DFT results

Compound  Space group  Functional  Remark  Result  measured
2H-AlN  -  PBEsol, harmonic, on the crystal relaxed again in that  -  highest Γ-point phonon frequency including LO-TO splitting 895 cm^-1  zone-centre LO phonon 111 meV (E1)
Ruddlesden–Popper Sr3Ti2O7  -  r2SCAN  -  lattice constant a 3.905 Å; unit-cell parameter c 20.344 Å  a = 3.899, c = 20.315 Å (295 K, powder XRD)
alpha-ZnMoO4  -  PBE+D3  D3 may have made this false  volume 14.5 Å3/atom  volume 14.27 Å³/atom (diffraction)
Rh2Si  Pnma  AM05  -  spin moment at the Rh site 0.00 Bohr magnetons  -
zinc-blende InSb  F-43m  HSEsol  -  bulk modulus 49 GPa  bulk modulus 47 GPa (zincblende)
Cs2W3O9(TeO3)  P63  PBE+D3  -  isotropic modulus of rigidity 28.5 GPa; E_iso 72.4 GPa; Poisson coefficient ν in the isotropic approximation 0.272; C11 147 GPa; C12 57.9 GPa; C13 27.8 GPa  -
Mn3Ta2O8  I41/a  vdW-DF3-opt2  -  enthalpy of formation -2.32 eV per atom  -
KB6  Pm-3m  SCAN  -  enthalpy of formation -0.07 eV per atom  -